DFT results

compound & symmetry & case & method & cell volume per atom [Å³ per atom] & experiment \\
\hline
Mo4Re & C2/m & +1% biaxial strain in the (001) plane & DFT-PBEsol & 15.3 & - \\
LiMg6InO8 & P4/mmm, tetragonal & (110)-plane biaxial strain: -0.75% & DFT-PBE & 9.9 & - \\
WO & Pm-3m & - & WC & 11.6 & - \\
Ni2Ga3 & P-3m1, trigonal & - & DFT-PBEsol & 13.5 & volume = 13.89 Å³/atom (diffraction) \\
BaCu2O2 & I41/amd, tetragonal & (100)-plane biaxial strain: -4.5% & DFT-r2SCAN & 15.8 & unstrained BaCu2O2 (I41/amd): volume = 16.48 Å³/atom (diffraction) \\
ordered ZnS0.5Se0.5 & P-4m2, tetragonal & - & SevenNet-l3i5 (machine-learned potential) & 21.9 & - \\
BaHfS3 & P3m1, trigonal & - & DFT (LDA) & 23.6 & - \\
CsCl-type ThBi & - & - & PET-OMat-S (machine-learned potential) & 30.7 & - \\